Computed values

ceria (CeO2) in Fm-3m, -1% uniaxial strain along [111]
functional: GGA-PBEsol
mean atomic volume: 13 Å^3/atom
observed: unstrained CeO2 (Fm-3m): volume 13.19 Å³/atom (295 K, diffraction)

perovskite KZnF3 in Pm-3m, at 12 GPa
functional: PBE+D3(BJ)
mean atomic volume: 12 Å^3/atom
observed: KZnF3 (Pm-3m) at ambient pressure: volume 13.29 Å³/atom (diffraction)

rock-salt LaTe in Fm-3m, at 3 GPa
functional: GGA-PBEsol
mean atomic volume: 31 Å^3/atom
observed: LaTe (Fm-3m) at ambient pressure: volume 33.22 Å³/atom (diffraction)

Ge3Si in P-4m2
functional: MS2
mean atomic volume: 22 Å^3/atom